Computed values

Task: estimate the DFT (r2SCAN) result for monoclinic NaBiS₂ (space group C2/c, no. 15) (remark: without LO-TO splitting).
Answer: ω_max(Γ) 233 1/cm

Q: What does DFT (r2SCAN) give for orthorhombic Na₂Ca₃AuSb₃ (space group Imm2, no. 44)?
A: The electron band mass is 0.30 m₀.

Task: estimate the r2SCANh result for KCa3NbN4 (space group I41/a).
Answer: net magnetic moment μ 0.00 μB/atom

Q: What does DFT (r2SCAN) give for tetragonal TiVH₄ (space group P4/mmm, no. 123)?
A: The maximum local magnetic moment is 1.34 μB, the magnetization is 0.49 T, the modulus of the electron spin polarization P(EF) is 4 % and the FM stabilisation energy against the most favourable competing order is 50 meV per magnetic atom.

Q: What does DFT (r2SCAN) give for tetragonal CsAuF₂ (space group P4/mmm, no. 123)?
A: The mass density is 6.14 g/cm^3, the E_compound − E_competing phases is 80 meV/atom and the cohesion energy is 3.32 eV per atom.

Q: What does DFT-PBEsol give for orthorhombic ZrGeSb (space group Pnma, no. 62) (wavelength: 633, thickness: 10)?
A: The minimum plasma energy over polarizations is 2.11 eV, the spectral reflectance at 633 nm is 46 %, the −ε1/ε2 at 633 nm is 0.00, the perceptual lightness L* is 76, the CIE a* is -2 and the CIELAB yellow-blue coordinate b* is -3.

Q: What does DFT-PBE give for tetragonal Y₂Cu₂In (space group P4/mbm, no. 127) (wavelength: 633, thickness: 10)?
A: The minimum plasma energy over polarizations is 3.26 eV, the lowest plasmon energy is 12.39 eV, the perceptual lightness L* is 75 and the width of the photon-energy range with indefinite permittivity is 0.00 eV.

Task: estimate the DFT (r2SCAN) result for rhombohedral CsGeCl₃.
Answer: average volume per atom 32.4 Å³/atom

Q: What does isotropic Eliashberg theory in PBEsol give for CaAu5 (space group F-43m)?
A: The superconducting critical temperature Tc from the isotropic Eliashberg equations is 0.2 K.
In experiments on CaAu5 (F-43m), the superconducting temperature is 0.38 K (AuBe5 type).

Q: What does r2SCAN+rVV10 give for Cs2Ge2S5 (space group C2/c)?
A: The average volume per atom is 31.1 Å³/atom.
Experimentally, it has a volume of 31.46 Å³/atom (294 K, diffraction).

Task: estimate the DFT (r2SCAN) result for monoclinic RhReAs₂Te₂ (space group P2₁, no. 4).
Answer: net magnetic moment μ 0.00 μB/atom

Task: estimate the DFT-PBE result for trigonal RbSn(CO₃)F (space group P3m1, no. 156).
Answer: formation energy -1.76 eV per atom